First-principles data

Within Tersoff (force field), ordered Si0.75Ge0.25 [C2, no. 5] is found to have a mean atomic volume of 19 Å³/atom.

Within DFT-PBE, CdAg2Li [Fm-3m, no. 225] is found to have a DOS within ~0.2 eV of EF of 0.311 states/eV per atom and a mean Fermi velocity ⟨vF⟩ of 11.55 10⁵ m/s.

A neutral missing phosphorus atom (v_P) in AlB2N2P [Imm2, no. 44] (30-atom cell) was studied in revTPSS, where its DOS within ~0.4 eV of EF equals 0.119 states/eV per atom.

Within DFT-PBE, NaCuO2 [C2/m] is found to have a lattice parameter along the a axis of 6.652 angstrom, a lattice constant b of 2.780 angstrom, a cell length c of 6.128 angstrom, a crystallographic density Dx of 4.027 g/cm3, an average nearest-neighbor distance of 1.996 angstrom and a β (conventional cell) of 120.4 °. When NaCuO2 (C2/m) is measured, a = 6.351, b = 2.747, c = 6.103 Å (powder, time-of-flight neutron diffraction, on the paper's own axes).